DFT results

We ran r2SCAN+rVV10 on Cs3YRu4Si2P2 (P4/nmm, #129) and found that its magnetic moment is 0.00 μ_B/atom.

When BaSr3In2O6Cl2 (P-421m, #113) is calculated with r2SCAN+rVV10, the static permittivity εs in the screened Coulomb potential of a point charge is 15.0.

When GeSi4C5 (I-4) is calculated with r2SCAN+rVV10, the crystallographic density Dx is 3.84 g cm⁻³, the decomposition energy ΔEd (compound minus competing phases) is 68 meV per atom and the energy of cohesion is 6.38 eV per atom.

In the lab, UO2(SeO4) (P21/c) shows a volume of 15.43 Å³/atom (diffraction). We ran r2SCAN+D4 on uranyl selenate (P21/c, #14) and found that its average volume per atom is 15.2 Å3/atom.

When a (01-15)-oriented surface of silver nickel oxide (Ag2NiO2) (R-3m, #166) (slab: large) is calculated with learned potential, on a structure that it relaxed and DFT didn't, the H adsorption energy from a machine-learned potential (geometry optimized with that potential, not DFT) is -1.07 eV, the S adsorption energy from a machine-learned potential (geometry optimized with that potential, not DFT) is 0.37 eV and the E_ads(H) − E_ads(S) from an MLIP (MLIP-relaxed structure, no DFT relaxation) is -1.43 eV.

When HgBe4Te5 (C222) is calculated with r2SCAN+rVV10, the compression modulus is 57 GPa.

We ran HSE06 on Cs2GeSe3 (C2/m, #12) and found that its calculated energy band gap is 2.66 eV.

We ran r²SCAN on HgIn3Ge3SbO14 (R-3m, #166) and found that its compression modulus is 211 GPa.

When Na2BaPb2TeSe3 (R3m, #160) is calculated with HSE06 with spin-orbit coupling, the offset of the lowest direct bandgap above the fundamental bandgap (HSE06 hybrid functional with spin–orbit interaction) is 0.00 eV and the HSE06 energy gap without minus with spin-orbit interaction is 0.69 eV.

When the (10-3) surface of Li2Sc3Zr5N9 (Pm) is calculated with r²SCAN, the surface energy per unit area is 1.29 J m-2.

When orthorhombic MgSiN2 (Pna21) is calculated with a search for surface states (r2SCAN) (remark: may differ on a face or cut of like energy), the calculated band gap of the surface at the semilocal level is 2.71 eV.

We ran r2SCAN+rVV10 on CuAu-ordered GaSb0.5As0.5 (P-4m2, #115) and found that its crystallographic density Dx is 5.49 g cm⁻³, its decomposition energy ΔEd (compound minus competing phases) is 35 meV per atom and its energy of cohesion is 3.26 eV per atom.

When RbKAgSeCl (P63mc) is calculated with r2SCAN+rVV10, the crystallographic density Dx is 3.88 g cm⁻³, the decomposition energy ΔEd (compound minus competing phases) is 5 meV per atom and the energy of cohesion is 3.17 eV per atom.

We ran r²SCAN on the Ta-Fe-Co-Be compound Ta2FeCo5Be2 (P4/mbm, #127) (elements: metals) and found that its minimum swap energy ΔE_swap over pairs of unlike atoms is 0.95 eV.

We ran HSE06 on chalcopyrite MgSnAs2 and found that its calculated Eg (direct) is 1.30 eV and its calculated Eg (with SOC) is 1.21 eV.

As measured, Ru2Si (orthorhombic, Pnma) has a density of 9.75 g/cm³. When ruthenium silicide (Ru2Si) (P-62m, #189) is calculated with r²SCAN, the crystallographic density Dx is 9.53 g cm⁻³, the decomposition energy ΔEd (compound minus competing phases) is 111 meV per atom, the energy of cohesion is 6.08 eV per atom and the DOS(EF) is 0.61 per eV per atom.

When strontium iridium oxide (Sr5Ir2O9) (P321, #150) is calculated with HSE06, the calculated Eg (direct) is 1.47 eV.

We ran HSEsol on Ag3In4O8 (R-3m) and found that its average volume per atom is 15.2 Å3/atom.

When Ba3PbZrS6 (R-3c) is calculated with r²SCAN, the formation enthalpy is -2.01 eV per atom.

We ran r²SCAN on the Ta-Ir-Ga compound Ta20Ir3Ga7 (Pm, #6) and found that its formation enthalpy is -0.36 eV per atom.

We ran r2SCAN+rVV10 on titanium ruthenium tin silicide (Ti2Ru4SnSi) (I41/amd, #141) and found that its calculated energy band gap is 0.15 eV.

We ran r2SCAN+rVV10 on Al7RuNbSi15O42(O2)3 (P1, #1) and found that its magnetic moment is 0.06 μ_B/atom.

We ran r²SCAN on titanium tin oxide (TiSn2O4) (P42/mbc, #135) and found that its crystallographic density Dx is 5.37 g cm⁻³, its decomposition energy ΔEd (compound minus competing phases) is 18 meV per atom and its energy of cohesion is 5.40 eV per atom.

We ran derived from a search for surface states (r2SCAN) on ordered Ga0.5Al0.5P (Pna21, #33) (remark: may differ on a face or cut of like energy) and found that its bulk bandgap retention at the surface with a semilocal functional is 94 %.